## Cd3SSeTe (100) surface (Imm2), 6.6 Å film
HSE06@PBE results
E_vac − E_VBM: 5.87 eV

## Sr3As4 (Fdd2), (010) surface, 13.3 Å film
PBE+D3 results
E_vac − E_VBM: 3.37 eV

## In2GaAl2As5 (010) surface (Cm), 8.3 Å film
DFT (PBEsol) results
E_vac − E_VBM: 5.13 eV

## TiO2(B) (C2/m), (001) surface, 12.5 Å film
r2SCAN meta-GGA results
E_vac − E_VBM: 7.22 eV
expt.: TiO2 (P42/mnm): ionisation energy 7.36 eV (single crystal, (001) face, photoelectron spectroscopy)

## ordered HgSe0.5Te0.5 (11-20) surface (R3m), 6.9 Å film
RPBE results
E_vac − E_VBM: 4.92 eV

## ordered Sn0.5Ge0.5 (0001) surface (R-3m), 7.2 Å film, hydrogen-capped
DFT (PBE) results
E_vac − E_VBM: 4.66 eV

## wurtzite zinc selenide (10-10) surface, 13.8 Å film
DFT (PBEsol) results
E_vac − E_VBM: 5.64 eV
expt.: ZnSe (F-43m): ionisation energy 6.7 eV (approximate)

## 4H-Ge (P63/mmc), (0001) surface, 13.1 Å film, hydrogen-capped
SCAN results
E_vac − E_VBM: 4.51 eV

## SnGeSeTe (11-20) surface (R3m), 6.4 Å film
DFT (PBE) results
E_vac − E_VBM: 4.74 eV

## indium monotelluride (101) surface (I4/mcm), 10.8 Å film
HSEsol results
E_vac − E_VBM: 4.38 eV

## MgCd2SeTe2 (010) surface (Cm), 9.0 Å film
LAK results
E_vac − E_VBM: 5.92 eV

## yttrium nitride, (001) surface slab, about 7 Å thick, with Gd for the outermost Y
HSE03 results
E_vac − E_VBM: 2.90 eV